Calculated properties

Crystal & Symmetry & expt. & Theory & Mean atomic volume [Å³ per atom] \\
\hline
Te$_4$O$_9$ & R$\bar{3}$ & volume = 13.97 Å³/atom (diffraction) & r2SCAN+rVV10 & 14.0 \\
Na$_4$Cu$_3$FeO$_8$ & P2/m & - & r2SCAN+U & 10.9 \\
GdSF & P4/nmm & volume = 16.75 Å³/atom (diffraction) & r²SCAN & 16.8 \\
TiTa$_5$C$_4$ & C2/m & - & r²SCAN & 12.6 \\
Y$_3$AlS$_6$ & Cmc2$_1$ & - & r²SCAN & 22.9 \\
AgTaWO$_6$ & R3 & - & r2SCAN+rVV10 & 12.7 \\
Fe$_4$Ni$_3$ & I4/mmm & - & r²SCAN & 11.3 \\
Sr2AgCoN2 & Pmmm & - & r²SCAN & 18.3 \\
BaCaSn$_2$ & Cmcm & - & r²SCAN & 34.3 \\
CuP2O6 & C2/c & - & r²SCAN & 11.3 \\
geikielite (magnesium titanate) & R$\bar{3}$ & volume = 10.26 Å³/atom (diffraction) & r2SCAN+rVV10 & 10.2 \\
LiBaSb & P6$_3$/mmc & volume = 31.22 Å³/atom (293 K, diffraction) & HSE06 & 31.8 \\
MgCr$_4$S$_8$ & F$\bar{4}$3m & - & r²SCAN & 18.8 \\
CsGaSe$_3$ & P2$_1$/c & volume = 32.34 Å³/atom (diffraction) & r2SCAN+rVV10 & 31.7 \\
MgTaRh$_2$ & I4/mmm & - & r²SCAN & 15.2 \\
KLuZnTe3 & Cmcm & - & r²SCAN & 32.7 \\
Sm$_3$Ir$_3$Zn & Cmcm & - & r²SCAN & 21.3 \\
AgTe2 & Pa-3 & - & r2SCAN+rVV10 & 28.1 \\
Ag$_2$HgSiTe$_2$Se$_2$ & C2 & - & r2SCAN+rVV10 & 27.6 \\
Ti$_3$Co$_4$Zn & R$\bar{3}$m & - & r²SCAN & 12.7 \\
potassium hexafluoromolybdate(III) & Fm$\bar{3}$m & - & r2SCAN+U & 18.3 \\
Ag$_2$GaBSe$_4$ & I$\bar{4}$ & - & r2SCAN+rVV10 & 21.6 \\
Ba$_4$Zr$_3$O$_{10}$ & I4/mmm & - & r2SCAN+rVV10 & 15.6 \\
CaPd2Ge2 & I4/mmm & - & r²SCAN & 18.8 \\
BaAg$_2$GeS$_4$ & I$\bar{4}$2m & volume = 23.36 Å³/atom (diffraction) & r²SCAN & 23.7 \\
Lu$_5$Si$_3$ & P6$_3$/mcm & volume = 22.35 Å³/atom (diffraction) & r²SCAN & 22.2 \\
Nb$_4$Cu$_3$ & P6/mmm & - & r²SCAN & 15.2 \\
NbNi2Te3 & P21/m & - & r2SCAN+rVV10 & 22.8 \\
HfCuGa & P6$_3$/mmc & - & r2SCAN+rVV10 & 15.8 \\
YTiP & I4/mmm & - & r²SCAN & 19.0 \\
YNiO3 & Pnma & - & r²SCAN & 10.5 \\
Ba3SbBO3 & P63/mmc & - & r2SCAN+rVV10 & 24.4 \\